Computed values

[HSEsol] La8P4S3 (space group C2/m): calculated band gap = 0.00 eV
[r2SCAN] CaNbRh2 (space group P4/mmm), (110) surface, 6.7 Å film: calculated band gap = 0.00 eV
[LDA] VHf2Se6 (space group P-31m): calculated band gap = 0.00 eV
[r2SCAN+SOC] AgF (space group P63/mmc), (10-10) facet, 10.6 Å thin film: calculated band gap = 0.00 eV [lab value: bulk AgF (Fm-3m): band gap 2.8 eV (4.8 K)]